In the lab, BN (hexagonal (h-BN), P63/mmc) shows a smallest direct gap of 6.45 eV (film, doped, 300 K, photocurrent excitation spectroscopy). non-SCC DFTB (tight binding) predicts that wurtzite BN (+2.25% shear strain between [11-20] and [0001]) has a calculated minimum direct band gap of 8.745 eV.